Simulation summary

SiGe (P1), Ga substituting for Si (site 6 of 7), 1 in 14 by LDA -> calculated widest band gap in the vicinity of the Fermi level 0.261 eV, calculated HOMO-LUMO gap 0.000 eV; vs experimental value: Si0.5Ge0.5 (alloy, amorphous): optical gap 1.45 eV (film, hydrogenated a-Si,Ge:H, about 50 at.% Ge, glow discharge, Tauc plot)
monoclinic ordered AlP0.6As0.4 (C2, #5), v_{As}[0] center, 30-atom simulation cell by GW (G₀W₀@r2SCAN) -> calculated widest band gap in the vicinity of the Fermi level 0.919 eV, calculated HOMO-LUMO gap 0.685 eV
monoclinic SnGeSe3 (P21/c, #14), Ge_{Sn}[0] center, 40-atom simulation cell by LDA -> calculated widest band gap in the vicinity of the Fermi level 0.805 eV, calculated HOMO-LUMO gap 0.805 eV
trigonal CdHgZnTe3 (P3m1, #156), v_{Te}[0] center (site 1 of 6), 36-atom simulation cell by HSE06 -> calculated widest band gap in the vicinity of the Fermi level 0.686 eV, calculated HOMO-LUMO gap 0.686 eV
cubic BaB6 (Pm-3m, #221) by HSE12 -> calculated widest band gap in the vicinity of the Fermi level 0.759 eV, calculated HOMO-LUMO gap 0.759 eV
orthorhombic Rb2PdSSe (Cmc21, #36), v_{Rb}[0] center (9-fold site), 30-atom simulation cell by DD-r2SCANH -> calculated widest band gap in the vicinity of the Fermi level 1.608 eV, largest single-site spin moment (m_max) 0.224 Bohr magnetons
orthorhombic Cu3VS2Te2 (Cmm2, #35) by r2SCAN+D3(BJ) -> calculated widest band gap in the vicinity of the Fermi level 0.677 eV, calculated HOMO-LUMO gap 0.677 eV
tetragonal CaMgGe (P4/nmm, #129), Sb_{Ge} center, 1-in-8 replacement by r2SCAN+D3(BJ) (remark: doubtful: the moment doesn't fit the electron count, so bands are partly filled on this k-mesh) -> calculated widest band gap in the vicinity of the Fermi level 0.403 eV, calculated HOMO-LUMO gap 0.000 eV
dittmarite-type KH2CoPO5 by HISS -> calculated widest band gap in the vicinity of the Fermi level 6.062 eV, calculated HOMO-LUMO gap 6.062 eV, largest single-site spin moment (m_max) 2.727 Bohr magnetons
beta-GaSe (P63/mmc), B substituting for Ga, 1 in 16 by rVV10 -> calculated widest band gap in the vicinity of the Fermi level 0.372 eV, calculated HOMO-LUMO gap 0.372 eV; vs experimental value: undoped GaSe (hexagonal, P63/mmc): band gap 2.09 eV
Al2B3N5 (I-4m2), Ga substituting for B (site 2 of 2), 16.7% Ga by LDA -> calculated widest band gap in the vicinity of the Fermi level 2.702 eV, calculated HOMO-LUMO gap 2.702 eV
tetragonal ordered Sc0.2Al0.8N (I-4m2, #119), Er_{Sc} center, 1-in-5 replacement by HSE06 (remark: doubtful) -> calculated widest band gap in the vicinity of the Fermi level 3.749 eV; vs experimental value: Sc0.2Al0.8N (wurtzite, P63mc): band gap 5.4 eV (film, optical absorption)